DFT results

Crystal	Space group	Case	Functional	Result	measured
Mg2CdS2Te	Cmc21	+3% biaxial strain in the (001) plane	HSE06	calculated minimum vertical band gap 2.952 eV; energy relative to the unstrained structure 11.79 meV per atom; mean biaxial stress (tension positive) 2.386 GPa	-
Li2InAlSSe3	P1	-	HSE06	calculated minimum vertical band gap 3.400 eV; median energy of optical transitions 7.117 eV	-
CoBaNaH$_6$	F-43m	-	HSE06	calculated minimum vertical band gap 4.429 eV	-
BeCd5Te6	P3m1	+2.4% biaxial strain in the (11-20) plane	HSE06	calculated minimum vertical band gap 1.393 eV	-
LiLa2O3H	Immm	+1.5% shear strain between [100] and [010]	MS-PBEl	calculated minimum vertical band gap 3.053 eV	-
WBi$_2$O$_6$	Aea2	under biaxial strain of +1% in the (100) plane	r2SCAN	calculated minimum vertical band gap 2.627 eV	-
reidite (ZrSiO$_4$)	I4$_1$/a	under 8 GPa pressure	DD-r2SCANH	calculated minimum vertical band gap 7.121 eV; median energy of optical transitions 12.67 eV	-
C$_8$H$_{26}$Al$_2$N$_4$	P-1	under biaxial strain of +1% in the (001) plane	LDA	calculated minimum vertical band gap 3.535 eV	-
C$_5$H$_{14}$ClN$_3$	P2$_1$/c	under 2 GPa pressure	DSH	calculated minimum vertical band gap 8.098 eV	-
Na$_3$Rb$_2$Br$_5$	C2/m	-	mTASK	calculated minimum vertical band gap 8.522 eV	-
trirutile-type Ta$_2$MgO$_6$	-	-3% strain applied along the [110] axis	HSE06	calculated minimum vertical band gap 4.642 eV; directional harmonic mean hole mass ⟨1/m$_h$*⟩⁻¹ 1.754 m_e; energy relative to the unstrained structure 12.63 meV per atom; uniaxial stress (tension positive) -12.08 GPa	Ta2MgO6 (P42/mnm): optical gap = 4.28 eV (at an unstated temperature, from the absorption edge in transmission, on a single crystal)
Ga2AlP3	Cm	at 3 GPa	HSE06@PBE	calculated minimum vertical band gap 2.382 eV	-
TaCs₂OBr₅	I4mm	on the lattice of Cs2TaOCl5	GW (G0W0@HSE06)	calculated minimum vertical band gap 4.512 eV	-
C4H8N3O4As	P1	-	HSE06+D3	calculated minimum vertical band gap 4.787 eV	-
InGeP	P3m1	+1.5% biaxial (0001) strain at constant perpendicular cell length	HSE06	calculated minimum vertical band gap 0.544 eV; energy relative to the unstrained structure 5.732 meV per atom; mean biaxial stress (tension positive) 2.324 GPa	-
C$_6$H$_8$N$_3$O$_5$Re	P-1	under 2 GPa pressure	r2SCAN+D3(BJ)	calculated minimum vertical band gap 3.466 eV	-